| crystal | space group | system | method | atomic volume [A^3/atom] | experiment |
|---|---|---|---|---|---|
| GeSi5N8 | Pm | -1.2% uniaxial strain along [001] | MACE-MPA-0 (machine-learned potential) | 11 | - |
| TaNb4CN4 | Amm2 | - | r²SCAN | 11 | - |
| K (potassium) | Im-3m | - | PET-MAD-S 1.6 (machine-learned potential) | 75 | volume 72.23 Å³/atom (78 K, diffraction) |
| In3AlN4 | Pm | - | PET-OMat-S (machine-learned potential) | 15 | - |
| InGaSeTe | R3m | -3% biaxial strain in the (0001) plane | LDA | 27 | - |
| MgCu2-type BaRh2 | - | - | PBE | 21 | - |
| BaPbTi2O6 | I4mm | - | MACE-MPA-0 (machine-learned potential) | 14 | - |
| InTe | P63/mmc | - | vdW-DF-cx | 36 | InTe (Fm-3m): volume 29.22 Å³/atom (diffraction) |
| Ba2TiTaO6 | P4/mmm | - | vdW-DF-cx | 13 | - |
| Na4BrCl3 | Pm-3m | +4.5% biaxial strain in the (001) plane | PBEsol | 25 | - |
| GeSi2C2Sn | Cm | +1.5% uniaxial strain along [010] | r²SCAN | 15 | - |
| GaAlO3 | R3c | - | PBEsol | 9 | - |
| InBSb2 | Pmma | - | LDA | 25 | - |
| ZrHfSi2 | Pmmn | - | PET-OMAD-S (machine-learned potential) | 17 | - |
| Mg3ZnO4 | Pm-3m | - | r²SCAN | 9 | - |
| ZrTaWC3 | P-3m1 | -1.6% uniaxial strain along [1-100] | PBEsol | 11 | - |